{"formula": "Zn3PBi", "sg": "Pmm2", "xc": "DFT (PBEsol)", "unit-cell parameter a [Å]": 3.896, "lattice constant b [Å]": 4.197, "c [Å]": 6.591, "density [g cm⁻³]": 6.718, "⟨dNN⟩ [Å]": 2.508, "smallest first-neighbour distance of phosphorus [Å]": 2.409}
{"formula": "Ti2PBr", "sg": "P-6m2", "xc": "MS2", "DOS near EF (about ±0.2 eV) [states/eV per atom]": 0.556, "average vF [10⁵ m/s]": 2.427}
{"formula": "ordered Hg0.25Zn0.75S", "sg": "P3m1", "case": "+1.5% (0001) biaxial strain, out-of-plane dimension fixed", "xc": "mBJ", "me* [m₀]": 0.27}
{"formula": "Pb5Si3C4", "sg": "Pm", "xc": "PET-OMat-S (machine-learned potential)", "VRH shear modulus G [GPa]": 14.39, "Young's modulus (Voigt–Reuss–Hill average) [GPa]": 38.05}
{"formula": "rock-salt GaN", "sg": "Fm-3m", "xc": "DFT (PBE)", "remark": "without LO-TO splitting", "ω_max(Γ) [cm⁻¹]": 207, "observed": "GaN (F-43m): highest zone-centre phonon = 552 cm⁻¹"}
{"formula": "NaO", "sg": "P-62m", "xc": "LAK", "theoretical energy band gap [eV]": 2.53}
{"formula": "MnPtAs", "sg": "P-62m", "case": "no spin", "xc": "DFT (PBE)", "remark": "doubtful", "DOS near EF (about ±0.4 eV) [states/eV per atom]": 1.689}
{"formula": "Ta5TiC6", "sg": "Cmmm", "xc": "DFT (PBEsol)", "average volume per atom [Å³/atom]": 10.8}
{"formula": "InNa3O2", "sg": "Pmmm", "xc": "DFT (r2SCAN)", "DOS near EF (about ±0.4 eV) [states/eV per atom]": 0.224}
{"formula": "Ag2CuAl9", "sg": "P4/mmm", "xc": "WC", "DOS near EF (about ±0.4 eV) [states/eV per atom]": 0.358}
{"formula": "ordered Cs0.5Rb0.5H", "sg": "R-3m", "xc": "WC", "remark": "doubtful", "harmonic average of the effective mass of holes over crystal directions [m₀]": 0.780}
{"formula": "Mg2Zn3S5", "sg": "R3m", "case": "-3% biaxial strain in the (0001) plane", "xc": "PET-MAD-S 1.6+D3(BJ) (machine-learned potential)", "average volume per atom [Å³/atom]": 19.6}
{"formula": "Al2B2N3P", "sg": "Pmm2", "case": "at a pressure of 0.5 GPa", "xc": "rev-vdW-DF2", "unit-cell parameter a [Å]": 3.006, "lattice constant b [Å]": 6.156, "c [Å]": 5.343, "density [g cm⁻³]": 2.495, "⟨dNN⟩ [Å]": 1.605, "smallest first-neighbour distance of aluminum [Å]": 1.721}
{"formula": "MgCdZn2O4", "sg": "P3m1", "case": "-1.5% biaxial strain in the (0001) plane", "xc": "HSE06@PBE", "theoretical lowest direct bandgap [eV]": 1.888}
{"formula": "NbMoN2", "sg": "P-3m1", "xc": "DFT (PBE)", "DOS near EF (about ±0.2 eV) [states/eV per atom]": 0.405, "average vF [10⁵ m/s]": 5.840}
{"formula": "Hg2CrO4", "case": "sheet, on the lattice of Hg2MoO4", "xc": "AM05", "remark": "doubtful", "E_vac − E_CBM [eV]": 5.36}